First-principles data

In7PAs4Sb2 [#160] by DFT-PBEsol -> bulk modulus B 52 GPa
alpha-titanium, -1% axial strain in the [0001] direction by GFN1-xTB (tight binding) -> E_strain 0.644 meV atom⁻¹, axial stress under uniaxial loading (tensile positive) -1.737 GPa
NbRh2 [#227] by MACE-MPA-0 (machine-learned potential) -> volume per atom 15.6 Å³/atom
Cs2LiAlF6 [#164] by DFT (r2SCAN) (remark: without LO-TO splitting) -> highest optical phonon frequency at Γ 685 cm⁻¹
HfP2O6F2 [P-3m1] by HSE06+D3 -> unit-cell parameter a 5.403 Å, calculated density 4.070 g cm⁻³, ⟨d_NN⟩ 1.558 Å
Ca8N4Se [F-43m] by DFT-PBEsol -> formation energy per atom -0.97 eV atom⁻¹
BaMg3O4 [Cmmm] by hybrid DFT (HSE06) -> calculated VBM–CBM gap 3.63 eV
Al2In2SnO8 [C2/m] by SevenNet-l3i5 (machine-learned potential) -> Hill shear modulus 57.12 GPa, Young's modulus (Voigt–Reuss–Hill average) 149.1 GPa, highest Gamma-point phonon wavenumber of the calculated cell 800.1 cm⁻¹, energy relative to the composition-weighted average of In4SnO8 and Al4SnO8 in their C2/m forms -22.45 meV atom⁻¹, polycrystalline Poisson's ratio ν (Hill average) 0.305, longitudinal sound speed in the polycrystalline material 6.289 km/s
CuAu-ordered CuInS2 [P-4m2], +3% biaxial strain in the (110) plane by DFT (LDA) -> volume per atom 20.5 Å³/atom; vs experiment: unstrained CuInS2 (I-42d): volume = 21.22 Å³/atom (diffraction)
FeRhNi4 [#38] by optB86b-vdW+SOC -> magnetization M 1.02 Bohr magnetons per atom
HfTi2In [P4/mmm] by DFT (r2SCAN) -> average DOS within approximately ±0.2 eV of the Fermi level 0.956 states/eV per atom, intraband plasma frequency ω_p (isotropic average) 3.290 eV, Drude plasma frequency for light polarized in the basal plane 3.207 eV, intraband plasma energy for polarisation parallel to the c axis 3.449 eV, orientationally averaged ρλ figure of merit 13.85 10⁻¹⁶ Ω m², basal-plane resistivity scaling figure of merit (ρ_0λ) 14.51 10⁻¹⁶ Ω m²
YRh2Sn [#139] by PET-OMAD-S (machine-learned potential) -> bulk modulus B 147 GPa
SrBa3S4 [Cmmm] by DFT (r2SCAN) -> formation energy per atom -2.43 eV atom⁻¹
Ce3Tl3Se2STe3 [#8] by DFT (r2SCAN) (remark: doubtful: the cell isn't fully relaxed) -> formation energy per atom -1.46 eV atom⁻¹
CsLiGa2S4 [I-4] by DFT-PBEsol -> formation energy per atom -0.92 eV atom⁻¹
MgO [R3m] by PET-OMAD-S (machine-learned potential) -> volume per atom 12.0 Å³/atom; vs experiment: MgO (Fm-3m): volume = 9.34 Å³/atom (diffraction)